DFT results

rock-salt InN [Fm-3m]
functional: LDA
shear modulus (Hill average): 112.4 GPa
Young's modulus (Hill average): 279.9 GPa
elastic constant C11: 306.7 GPa
elastic constant C12: 121.7 GPa
elastic constant C44: 128.0 GPa

Mo3WS8 [Imm2], -1% axial strain in the [001] direction
functional: r2SCAN+D3(BJ)
lattice constant a: 3.177 Å
lattice constant b: 24.71 Å
lattice constant c: 5.436 Å
density: 5.667 g/cm³
mean distance to the nearest neighbour: 2.393 Å
shortest distance from Mo to its first shell of neighbours: 2.392 Å

CsCl-type RhY
functional: LDA
elastic constant C44: 41.38 GPa
Poisson's ratio (Hill average): 0.370
longitudinal speed of sound in a polycrystal: 4.635 km/s
transverse speed of sound in a polycrystal: 2.105 km/s
elastic Debye temperature: 265.7 K

Mo3WSe2Te6 [P3m1], +1.5% axial strain in the [0001] direction
functional: HSE06@PBE
calculated smallest direct gap: 1.371 eV

Sn3MoS8 [R-3m], ε_biax = -3.6% in the (11-20) plane, all other strains zero
functional: r2SCAN+rVV10
net magnetic moment: 0.17 μB/atom

BiAsSTe2 [R3m]
functional: LDA
formation energy: -0.18 eV/atom

Cu2Si [P6_3/mmc], under 6 GPa
functional: LDA
density of states within about 0.2 eV of the Fermi level: 0.271 states/eV per atom

NaNbO3 [R3c]
functional: LDA
energy relative to the Pm-3m structure: -41.60 meV/atom

CuHgO2 [P3m1]
functional: SevenNet-l3i5 (machine-learned potential)
remark: doubtful: it relaxed to a cell whose proportions differ from the given one's by over 8%
elastic constant C11: 133.1 GPa
elastic constant C12: 101.9 GPa
elastic constant C13: 83.77 GPa
elastic constant C33: 189.3 GPa
elastic constant C44: -10.57 GPa

GaAuTe2 [P3m1], +2% isotropic strain within the (0001) plane
functional: optB88-vdW
volume: 33.6 Å³/atom

litharge (lead(II) oxide)
functional: MS2
calculated smallest direct gap: 2.282 eV
experimental value: smallest direct gap 2.84 eV (300 K, optical absorption)

Cd2Ge [Fm-3m]
functional: r2SCAN
volume: 23.2 Å³/atom